orthorhombic Au2Se4SiSr (space group I222) was studied in GGA-PBEsol, where its computed widest gap near the Fermi level equals 0.492 eV and its computed gap between filled and empty levels equals 0.492 eV.

Within r²SCAN, a cobalt-for-phosphorus substitution (Co_P) (site 1 of 5) in monoclinic beryllium diphosphide (BeP2) (space group C2/c) (substitution level 1/48) is found to have a computed widest gap near the Fermi level of 0.901 eV and a computed gap between filled and empty levels of 0.901 eV.

Within HSE, the neutral sulfur vacancy (V_S) (6-fold site) in β-BiCsS2 (simulation box of 32 atoms) is found to have a computed widest gap near the Fermi level of 1.437 eV and a computed gap between filled and empty levels of 1.437 eV. Experimentally, undoped BiCsS2 (β, CsSbS2 type, P21/c) has a band gap of 1.43 eV.

Within HSE, Ta substituting for Te in TeO3 (space group R-3c) (25% Ta) is found to have a computed widest gap near the Fermi level of 2.660 eV, a computed gap between filled and empty levels of 0.000 eV, a net spin moment of the cell of 1 μB and a largest spin moment on one atom of 0.152 μB. In experiments on undoped TeO3 (R-3c), the band gap is 3.1 eV (reanalysis of a published diffuse reflectance spectrum).

Within HSE, a bromine-for-oxygen substitution (Br_O) in tetragonal magnesium aluminum oxide (MgAl2O4) (space group I41/amd) (substitution level 1/16) is found to have a computed widest gap near the Fermi level of 5.641 eV and a computed gap between filled and empty levels of 0.000 eV.

tetragonal Ge3Si2 (space group I41/amd) was studied in HSE, where its computed widest gap near the Fermi level equals 0.954 eV and its computed gap between filled and empty levels equals 0.954 eV. In experiments on Si0.4Ge0.6 (alloy, amorphous), the optical gap is 1.53 eV (film, hydrogenated (about 10 at.% H), E04 gap (absorption 10^4 cm-1), photothermal deflection spectroscopy).

Sn3As2Se6 (space group P-3) was studied in HSE, where its computed widest gap near the Fermi level equals 0.342 eV and its computed gap between filled and empty levels equals 0.342 eV.

Within DD-r2SCANH, Al5As4Sb (space group Imm2) is found to have a computed widest gap near the Fermi level of 1.731 eV and a computed gap between filled and empty levels of 1.731 eV.